## F-43m 3C-SiC with Ge impurities filling 6.25% of the C sites (N_Ge = 3.0×10²¹ cm⁻³), periodic charge-neutral doping, pristine r2SCAN lattice constants, SOC not included
LAK on r2SCAN geometries results
remark: not checked against measurements
change in VBM energy due to doping, with the host atom cores as reference: 0.702 eV
spectral weight retained by the valence band edge: 55 %
Ge character at the top of the valence band: 24 %

## adlayer of carbon atoms on the Si/Ti-terminated (131) facet of TiSi2 in the C54 structure (unit cell with a < b < c), A = 1.11 nm²
r2SCAN+rVV10//rev-vdW-DF2 results
remark: not checked against measurements; the surface itself rearranges
mean energy of formation per adsorbate from CH4(g) and H2(g) at 0.9 per nm²: 1.87 eV
mean energy of formation per adsorbate from CH4(g) and H2(g) at 5.4 per nm²: 1.97 eV
mean energy of formation per adsorbate from CH4(g) and H2(g) at 7.2 per nm²: 2.06 eV
mean energy of formation per adsorbate from CH4(g) and H2(g) at 12.7 per nm²: 2.21 eV

## tetragonal Ti2N [P42/mnm], O trapped at a vacancy of N, O coordinated by 6 Ti, vacancy formation energy included, O referenced to O2 gas and removed N to elemental N
r2SCAN results
remark: not checked against measurements
solution energy without ZPE correction: -1.49 eV
ZPE-corrected solution energy: -1.45 eV

## near-interface Ge dangling bond backed by three Ge, Al2O3 on Ge(001), 0.3 Å into the Ge from interface 1, the upper (001) face of Ge against Al2O3, Fermi level at the VBM of Ge, against H2 molecules
HISS results
remark: one site in one model; not checked against measurements
formation energy starting from the H-saturated site, charge state q = -1: 1.16 eV

## Si_Al substitutional defect at the 180° DW on (10-10) in wz-AlN, zigzag IDB* wall, defect charge q = +1, A_wall = 93 Å² per defect, flat-wall switching path
LDA on r2SCAN+rVV10 geometries results
remark: not checked against measurements
intrinsic domain-wall motion barrier (no defect) for the same wall area: 2.976 eV

## bare Co(0001), C atom (in CH3; bonded to 3 H, and to 3 Co of the surface) of reacted SiMe3Cl (split into C2H6Si (on Co), CH3 (on Co) and Cl (on Co)), coverage 1.19 per nm²
r2SCAN ΔSCF on r2SCAN+rVV10 geometries results
remark: its lab check passed, but had no case like this; other products may be lower
binding energy Eb of the carbon 1s level with respect to the Fermi energy after calibration to one experimental line: 283.83 eV

## cubic Mo3Al [Pm-3n], (211) slab, outer planes as cut: Mo2/Al2Mo2/Mo2/Mo2 at depths of 0.0/0.5/1.0/2.0 Å
optB88-vdW//rev-vdW-DF2 results
remark: not checked against measurements
surface energy σ: 2.97 J/m²

## the gas-phase reaction Hf(OMe)4(NH2Me) → Hf(OMe)4 + MeNH2
ωB97M(2)//PBE0-D3(BJ) results
remark: not checked against measurements
bond dissociation enthalpy at 298 K: 72.5 kJ/mol

## gaseous Re(NMe2), name: (dimethylamido)rhenium
CCSD(T)//ωB97X-D3(BJ) results
remark: not checked against measurements; a ground state's spin is unsure
adiabatic IE: 6.81 eV

## sphalerite-type GaN with Sc occupying 33.3% of the cation sublattice, 0 GPa, Ga32Sc16N48 quasirandom supercell, single configuration
r2SCAN+rVV10 results
remark: not checked against measurements
energy relative to the wurtzite-type (B4) structure: 69.5 meV per formula unit

## hexagonal La7Ni3 [P63mc]
r2SCAN results
unit cell dimension a: 10.029 angstrom
unit cell dimension c: 6.534 angstrom
experimental value: a = 10.14, c = 6.475 Å (diffraction)

## gaseous InOF, name: fluorooxoindium
ωB97M-V//ωB97X-D3(BJ) results
remark: not checked against measurements
first vertical ionization energy: 9.90 eV
adiabatic IE: 9.68 eV
E(neutral) − E(anion) with both at the neutral equilibrium geometry: 1.06 eV
adiabatic electron affinity: 2.06 eV

## F-terminated β-Ga2O3(010) (11.6 F/nm²), ligand transfer F* + AlH(CH3)2 → H* + AlF(CH3)2, which hands H to a top Ga atom (originally bonded to 3 F and 2 O), cell area 1.37 nm²
r2SCAN+rVV10 results
remark: the surface is metastable, as it has a lower form
ZPVE correction to the activation barrier from the adsorbed state: -0.02 eV
zero-point energy correction to the transition-state energy, relative to the separated reactants: 0.10 eV
ΔZPE of adsorption before reaction: 0.12 eV
ZPVE correction to ΔE_rxn (separated products relative to separated reactants): 0.04 eV

## B interstitial at the Σ5 (210)[001] symmetric tilt GB of CsCl-structured NiAl, boundary loaded with 1.36 solute atoms per nm²
RPBE results
remark: not checked against measurements
ΔE_seg, most stable site, referenced to the like site in bulk NiAl (negative for binding): -2.82 eV

## substitutional Cl at a lattice site 4.0 Å below the ferromagnetic Ni(111) surface
BEEF-vdW on rescaled rev-vdW-DF2 geometries results
remark: the same calculation in rev-vdW-DF2 missed its lab check on pure metals
E_sub (Cl from HCl(g) − ½ H2(g), Ni to FM bulk Ni): 3.14 eV

## SiCl2OH–MoSi2(110) adsorption system (tetragonal substrate, molybdenum/silicon surface termination)
rev-vdW-DF2 results
remark: this method missed its lab check; some starts fell apart, so it may be short-lived
energy of formation from H2O(g), SiH4(g), HCl(g) and H2(g): -3.99 eV